{"compound": "trigonal W2MoReS8", "space_group": "P3m1, #156", "system": "uniaxial [11-20] strain of +1.2%", "method": "GFN1-xTB (tight binding)", "theoretical bandgap energy [eV]": 0.00}
{"compound": "HfMoSe2Te2", "system": "two-dimensional (2D) nanosheet", "method": "WC", "remark": "doubtful: differences from other cells or methods may come from unequal k-meshes, smearings or other settings", "largest on-site spin moment [μ_B]": 0.008}
{"compound": "K2PtF6", "space_group": "P-3m1", "method": "GW (G0W0 from PBE)", "theoretical minimum direct energy gap [eV]": 6.537}
{"compound": "rhombohedral ordered Hg0.8Zn0.2S", "space_group": "R3m, #160", "method": "PBEsol", "theoretical density [g/cc]": 7.053, "average nearest-neighbor distance ⟨d_NN⟩ [Å]": 2.473, "lattice constant a [Å]": 4.079, "c-axis length [Å]": 50.40, "S-site bond length averaged over the 4 nearest neighbours [Å]": 2.508}
{"compound": "daubréelite (iron chromium sulfide)", "system": "5 GPa", "method": "PBE", "total magnetic moment per atom [μB/atom]": 0.29, "experimental value": "FeCr2S4 (spinel, Fd-3m) at ambient pressure: saturation moment per atom 0.214 μB"}
{"compound": "tetragonal RhCo4", "space_group": "I4/mmm, #139", "method": "PW91", "total magnetic moment per atom [μB/atom]": 1.41}
{"compound": "rhombohedral lithium bismuthate", "space_group": "R-3, #148", "system": "fixed LiNbO3 cell", "method": "PBE", "m_e* [m_e]": 0.38}
{"compound": "In4GaAlN6", "space_group": "Cm", "system": "-1% uniaxial strain along [001]", "method": "revPBE", "cell volume per atom [Å³ per atom]": 14.7}
{"compound": "trigonal ordered Mg0.5Zn0.5O", "space_group": "P3m1, #156", "system": "(0001) plane strained biaxially by +1%", "method": "GLLB-SC", "remark": "doubtful", "hole eff. mass (directional harmonic avg.) [m_e]": 1.013}
{"compound": "HfVO4", "space_group": "Pmc21", "system": "+1% uniaxial strain along [001], other dimensions held", "method": "r²SCAN", "total magnetic moment per atom [μB/atom]": 0.17}
{"compound": "monoclinic BiSbS3", "space_group": "Cc, #9", "method": "PBEsol", "theoretical density [g/cc]": 5.893, "average nearest-neighbor distance ⟨d_NN⟩ [Å]": 2.560, "lattice constant a [Å]": 10.01, "lattice parameter b [Å]": 7.285, "c-axis length [Å]": 6.977, "β (conventional cell) [°]": 108.9}
{"compound": "rhombohedral PbGeSe3", "space_group": "R3m, #160", "method": "LDA", "remark": "doubtful: it includes the strain energy of another functional's geometry", "E_form [eV per atom]": -0.19}
{"compound": "rhombohedral SrSiSb", "space_group": "R3, #146", "method": "PBE+SOC", "remark": "doubtful: it includes the strain energy of another functional's geometry", "E_form [eV per atom]": -0.39}
{"compound": "tetragonal Cs3CoBr5", "space_group": "I4/mcm, #140", "system": "(001) plane strained biaxially by -2%", "method": "PBE", "largest on-site spin moment [μ_B]": 2.373, "ΔE vs. the undeformed cell [meV/atom]": 1.220, "mean in-plane stress (negative in compression) [GPa]": -0.268}
{"compound": "trigonal Cs4BiTaF12", "space_group": "P-3m1, #164", "system": "uniaxial [1-100] strain of -1%", "method": "PBE", "ΔE vs. the undeformed cell [meV/atom]": 0.264, "stress along the uniaxial loading direction (positive for tension) [GPa]": -0.192}
{"compound": "orthorhombic Hf3Co2Si3", "space_group": "Cmcm, #63", "system": "(001) plane strained biaxially by +2%", "method": "LDA", "electronic density of states near the Fermi level (within about 0.4 eV) [states/eV per atom]": 0.729}
{"compound": "Pb3Ge5", "space_group": "P3m1", "method": "LDA", "theoretical bandgap energy [eV]": 0.00}
{"compound": "Cd2SSe", "space_group": "P4/mmm", "system": "-0.8% uniaxial strain along [001]", "method": "PBEsol", "ΔE vs. the undeformed cell [meV/atom]": 0.555, "stress along the uniaxial loading direction (positive for tension) [GPa]": -0.842}
{"compound": "monoclinic Cd4SiS6", "space_group": "Cc, #9", "system": "+4.5% [010]/[001] shear strain", "method": "HSE06@PBE", "theoretical minimum direct energy gap [eV]": 2.489, "experimental value": "unstrained Cd4SiS6 (monoclinic, Cc): band gap 2.75 eV"}
{"compound": "orthorhombic CuHgSBr", "space_group": "Pmma, #51", "method": "LDA", "theoretical bandgap energy [eV]": 0.82}
{"compound": "LaTiO2Se", "space_group": "P4/mmm", "method": "r²SCAN", "electronic density of states near the Fermi level (within about 0.2 eV) [states/eV per atom]": 0.385}
{"compound": "RbNaHI", "space_group": "P4mm", "method": "LDA", "hole eff. mass (directional harmonic avg.) [m_e]": 1.816}
{"compound": "Ga4AlP5", "space_group": "Cm", "method": "PBE", "E_form [eV per atom]": -0.46}
{"compound": "hexagonal LiY3S3TeSe", "space_group": "P-6, #174", "method": "PBEsol", "lattice constant a [Å]": 9.307, "c-axis length [Å]": 4.260, "theoretical density [g/cc]": 2.995, "average nearest-neighbor distance ⟨d_NN⟩ [Å]": 2.508}
{"compound": "CrSBr", "system": "sheet, -2.4% uniaxial strain in its plane, at right angles to a shortest lattice vector", "method": "HSE06", "ionization potential (IP) [eV]": 6.96}
{"compound": "hexagonal NaNbS2", "space_group": "P63/mmc, #194", "method": "GW (G0W0 from PBE)", "theoretical bandgap energy [eV]": 1.01}
{"compound": "Fe4O3F5", "space_group": "Cmcm", "method": "PBE+U", "E_form [eV per atom]": -2.21}
{"compound": "orthorhombic NaMgVO4", "space_group": "Cmcm, #63", "method": "PBEsol", "cell volume per atom [Å³ per atom]": 11.9}
{"compound": "β-Si3N4", "space_group": "P63/m", "system": "started as P63/m", "method": "PBE", "lowest q = 0 optical phonon frequency ν_opt (minus sign if imaginary) [cm⁻¹]": 176.4, "⟨ε_∞⟩": 4.281, "experimental value": "electronic permittivity 4"}
{"compound": "tetragonal Ba3SnTi2O9", "space_group": "P4/mmm, #123", "system": "uniaxial [001] strain of +1.6%", "method": "PBE", "cell volume per atom [Å³ per atom]": 13.8}
{"compound": "triclinic ordered Sn0.625Si0.375", "space_group": "P1, #1", "system": "(001) plane strained biaxially by -2.4%", "method": "PBEsol", "lattice constant a [Å]": 6.050, "lattice parameter b [Å]": 6.335, "c-axis length [Å]": 6.546, "theoretical density [g/cc]": 5.657, "average nearest-neighbor distance ⟨d_NN⟩ [Å]": 2.539, "minimum first-shell distance around Sn [Å]": 2.577}
{"compound": "InAsS4", "system": "sheet", "method": "PBE+D3", "work function Φ [eV]": 6.16}